Simulation summary

zinc-blende InP [F-43m] by HSE12s => calculated band gap 1.44 eV [experiment: band gap = 1.29 eV (zinc-blende)]
Zr4ZnCdO [P-1] by vdW-DF-cx => calculated band gap 0.00 eV
YC [C2/m], (010) surface, 8.7 Å film by HSE12s => calculated band gap 0.00 eV
Sc5As4Se [Immm, #71] by BEEF-vdW => calculated band gap 0.00 eV
NbTaGa2Sr2O10 [P-1, #2] by DD-RSH-CAM => calculated band gap 6.17 eV
Sc2PBi [R-3m, #166], (11-20) facet, film thickness 5.7 Å by DFT (PBEsol) => calculated band gap 0.00 eV
Co2CsP2 [I4/mmm, #139], (100) facet, film thickness 7.3 Å by MGGAC => calculated band gap 0.00 eV
Mo2Ti3, (0001) surface slab, approximately 9 Å thick, {111} in cubic notation by DFT (r2SCAN) => calculated band gap 0.00 eV
NiPd5 [P4/mmm, #123], (110) facet, film thickness 7.7 Å by DFT (r2SCAN) => calculated band gap 0.00 eV
SnCd2Br6 [C2/m, #12], 2D sheet, number of layers: 2 by GLLB-SC => calculated band gap 3.75 eV
Ag5Pt7 [P2/m, #10], (100) facet, film thickness 11.9 Å by HSE12s => calculated band gap 0.00 eV
Ta2S3 [P2_1/m, #11] by DFT (PBEsol) => calculated band gap 0.00 eV
AlGa3P2Sb2 [Pm] by HSE12 => calculated band gap 0.88 eV
NbCu2 [P6/mmm], (10-11) surface, 10.5 Å film by hybrid DFT (HSE06) => calculated band gap 0.00 eV
Ta2NbHfC4 [P-1, #2] by DFT (r2SCAN) => calculated band gap 0.00 eV
In5Au3Sb [Imm2, #44] by hybrid DFT (HSE06) => calculated band gap 0.00 eV
BeZn4S5 [I-4m2], (100) surface, 3.7 Å film by sX-LDA => calculated band gap 3.77 eV
AgSbS2 [Pnma] by EV93 => calculated band gap 1.50 eV [experiment: AgSbS2 (miargyrite, monoclinic, Cc): band gap = 1.72 eV (powder, diffuse reflectance spectroscopy)]
SnGe3C2 [P3m1, #156], (11-20) facet, film thickness 3.6 Å by hybrid DFT (HSE06) => calculated band gap 0.60 eV
GaZnTi, (11-20) surface slab, ~8 Å thick, outermost Ga replaced by Al by vdW-DF2 => calculated band gap 0.00 eV
IrTaO4 [C2/m, #12] by HISS+SOC => calculated band gap 3.88 eV
YbCs2Cl4 [I4/mmm, #139] by HISS => calculated band gap 3.43 eV
Ag2Pd5Nb [Fmmm, #69] by hybrid DFT (HSE06) => calculated band gap 0.00 eV
SnTa4C2P [P-6m2, #187], (11-20) facet, film thickness 4.9 Å by DFT (PBEsol) => calculated band gap 0.00 eV
Ti3La4O12 [R-3, #148] by DSH => calculated band gap 5.51 eV [experiment: band gap = 3.95 eV (powder, diffuse reflectance onset)]
Co2MoTi3SiGe2 [Pm, #6] by BEEF-vdW => calculated band gap 0.00 eV
Al3CoRu2 [P4/nmm, #129], (100) facet, film thickness 10.4 Å by hybrid DFT (HSE06) => calculated band gap 0.00 eV
SnHgPb2Te4 [P2/m, #10] by SCAN (remark: doubtful: the cells may differ in a second way, such as a distortion that only some of them made, so their differences needn't come from the stated change) => calculated band gap 0.00 eV
GaInNSb [Pmn2_1, #31], (100) facet, film thickness 9.6 Å by DFT (r2SCAN) => calculated band gap 0.61 eV
K4In4AsP3 [P1] by DD-RSH-CAM => calculated band gap 1.18 eV
Sn2ZnSr [P2_1/m, #11], (010) facet, film thickness 4.5 Å by BEEF-vdW => calculated band gap 0.00 eV
MgSc2Pd3 [P4/mmm] by PBEsol+DMFT => calculated band gap 0.00 eV